Compound & Space group & Method & Remark & Result & experimental value \\
\hline
EuCs$_2$Br$_2$Cl$_2$ & I4/mmm & r2SCAN+rVV10 & - & saturation magnetization 0.29 T & - \\
FeZnCuLaO$_6$ & Pc & r2SCAN+U & - & max. atomic-sphere spin moment m$_s$ 3.22 Bohr magnetons; energy of the most stable non-altermagnetic spin configuration with respect to the most stable altermagnetic one -10 meV per magnetic atom & - \\
CuInSn4 & C2/c & DFT (r2SCAN) & - & CIE L* 92; a* 0.00; CIE b* 0.00; C* 0.00 & - \\
PtCo$_2$Zr & P4/mmm & DFT (r2SCAN) & - & intraband plasma frequency 4.03 eV; rms electron group velocity at E$_F$ 4.02 ×10⁵ m/s; ρλ 15.0 ×10⁻¹⁶ Ω m²; lowest plasma frequency ω$_p$ 3.78 eV; maximum plasma frequency 4.15 eV; figure of merit ρλ along the optimal transport axis 14.2 ×10⁻¹⁶ Ω m² & - \\
RbLiSnO2 & C2/m & r2SCAN+rVV10 & - & main component V$_{zz}$ of the EFG tensor at Rb -7.47 ×10²¹ V/m²; Rb-site field-gradient asymmetry parameter 0.35; magnitude of the Rb quadrupole coupling constant 24.1 MHz; highest Rb NQR frequency 12.3 MHz; main component V$_{zz}$ of the EFG tensor at Li 0.155 ×10²¹ V/m²; Li-site field-gradient asymmetry parameter 0.32 & - \\
AgRhMg$_2$ & P4/mmm & DFT (r2SCAN) & - & N_4d(E$_F$) of Rh in states/(eV·Rh atom) 0.34; N_4d(E$_F$) of Ag in states/(eV·Ag atom) 0.038 & - \\
RuMgSc$_2$C & P4/mmm & DFT (r2SCAN) & - & interband ε$_2$ at 0.5 eV 12; interband ε$_2$ at 0.75 eV 17; interband ε$_2$ at 1 eV 25; interband ε$_2$ at 1.25 eV 24; interband ε$_2$ at 1.5 eV 28; interband ε$_2$ at 2 eV 19 & - \\
ZnTl$_2$Se$_4$ & I-4 & r2SCAN+rVV10 & - & in-plane (ab) electron effective mass 0.082 m_0; electron m* (∥ c) 0.12 m_0 & - \\
Pb$_3$Li$_8$ & R-3m & DFT (r2SCAN) & - & CIE L* 65; a* 16; CIE b* -15; C* 22 & - \\
Sr2Sc3Bi4 & P21/c & r2SCAN+rVV10 & - & V/N 28.9 Å³/atom & - \\
CsTi2Cl7 & P2/c & r2SCAN+U+rVV10 & - & mean combined spin moment of each Ti atom and the polarization it induces 1 Bohr magnetons & - \\
AgAsS3 & Pnma & r2SCAN+rVV10 & - & main component V$_{zz}$ of the EFG tensor at Ag -16.6 ×10²¹ V/m²; Ag-site field-gradient asymmetry parameter 0.74; main component V$_{zz}$ of the EFG tensor at As -20.9 ×10²¹ V/m²; As-site field-gradient asymmetry parameter 0.25; magnitude of the As quadrupole coupling constant 157 MHz; highest As NQR frequency 79.5 MHz & - \\
Ir$_2$Rh$_2$FeY$_2$B$_4$ & Fmmm & DFT (r2SCAN) & metallic, and in good metals electrons carry most of the heat & K/G 1.75; longitudinal sound velocity v$_L$ 6.03 km s⁻¹; sound velocity v$_T$ (shear mode) 3.43 km s⁻¹; Debye velocity 3.82 km s⁻¹; Θ$_D$ 483 K; κ$_L$,min 1.3 W/mK & - \\
Au$_2$Sr$_6$P & Pnnm & DFT (r2SCAN) & - & E$_{form}$ -0.69 eV/atom & - \\
GaPtIrMn & I-4m2 & DFT (r2SCAN) & - & shortest Ir–Ga bond length 2.67 Å; shortest Mn–Ir bond length 2.67 Å; shortest Mn–Pt bond length 2.67 Å & - \\
NbTi$_2$Se$_4$ & C2/m & DFT (r2SCAN) & - & E$_{form}$ -1.19 eV/atom & - \\
ScY$_3$ & P-6m2 & DFT (r2SCAN) & - & mean imaginary dielectric constant ε₂ due to interband transitions at wavelengths of 800 to 2500 nm 26 & - \\
Sn$_4$Rh$_4$La$_3$ & I-43m & DFT (r2SCAN) & - & mean Bader atomic volume of lanthanum 25.1 Å³; mean Bader atomic volume of rhodium 21.1 Å³; mean Bader atomic volume of tin 25.4 Å³ & - \\
TlBa2PrCu2O7 & P4/mmm & DFT (r2SCAN) & - & mean combined spin moment of each Cu atom and the polarization it induces 0.61 Bohr magnetons & - \\
CeTe$_4$Br$_6$ & C2/m & r2SCAN+rVV10 & - & theoretical lowest direct energy gap with spin–orbit effects 0.81 eV & - \\
K$_2$NaCoC$_6$N$_6$ & P2$_1$/c & DFT (r2SCAN) & - & V/N 16.8 Å³/atom & volume 17.07 Å³/atom (296 K, diffraction) \\
bismuth tellurochloride & P6$_3$mc & hybrid DFT (HSE06) & - & theoretical smallest direct band-gap energy E$_g$,dir 1.84 eV; theoretical E$_g$ (with SOC) 0.78 eV; theoretical lowest direct energy gap with spin–orbit effects 0.82 eV & band gap 0.7 eV (polar hexagonal layered, optical spectroscopy) \\
Ni$_2$MgY$_2$ & Cmmm & DFT (r2SCAN) & - & shortest Ni–Ni distance 2.41 Å; shortest Y–Ni bond length 2.82 Å; shortest Mg–Ni bond length 2.91 Å & - \\
C$_3$H$_5$BrCuN$_3$S & P2$_1$/c & r2SCAN+rVV10 & - & magnitude of the S quadrupole coupling constant 36.2 MHz; highest S NQR frequency 18.5 MHz; main component V$_{zz}$ of the EFG tensor at Br 17.2 ×10²¹ V/m²; Br-site field-gradient asymmetry parameter 0.88; magnitude of the Br quadrupole coupling constant 128 MHz; highest Br NQR frequency 71.9 MHz & - \\
Al$_4$PdIrY$_2$ & Amm2 & DFT (r2SCAN) & - & shear modulus G 49.9 GPa; modulus of elasticity in tension 128 GPa; ν 0.28; ρ 6.37 g/cm³; hydrostatic bulk modulus 94.0 GPa; universal elastic anisotropy index 0.75 & - \\
SbSe$_2$ & P-3m1 & r2SCAN+rVV10 & - & intraband plasma frequency 3.77 eV; rms electron group velocity at E$_F$ 5.29 ×10⁵ m/s; ρλ 19.4 ×10⁻¹⁶ Ω m²; lowest plasma frequency ω$_p$ 2.95 eV; maximum plasma frequency 4.12 eV; figure of merit ρλ along the optimal transport axis 16.8 ×10⁻¹⁶ Ω m² & - \\
SnPbNa$_2$S$_4$ & Pmn2$_1$ & r2SCAN+rVV10 & - & S 3p orbital occupancy per atom 4.9; S 3p-band center vs. VBM (occupied states) -1.56 eV & - \\
RhFeSc$_2$ & P4/mmm & DFT (r2SCAN) & - & shortest Sc–Rh bond length 2.77 Å; shortest Sc–Fe bond length 2.81 Å & - \\
BiTi & P6$_3$/mmc & DFT (r2SCAN) & - & shortest Ti–Bi bond length 2.89 Å & - \\
Sc3Ru3Ga2B & P-62m & DFT (r2SCAN) & - & C$_{abs}$/V of a small sphere in water (400–700 nm) 11 μm²/μm³; C$_{abs}$/V of a small sphere in water (700–1350 nm) 3.6 μm²/μm³ & - \\
Cs4Mg3Cl10 & I4/mmm & hybrid DFT (HSE06) & - & theoretical smallest direct band-gap energy E$_g$,dir 6.08 eV; theoretical E$_g$ (with SOC) 5.83 eV & - \\
Co$_4$HfB$_4$ & P4$_2$/n & DFT (r2SCAN) & - & log-log slope of magnetic moment versus volume 4.24; hydrostatic bulk modulus 256 GPa & - \\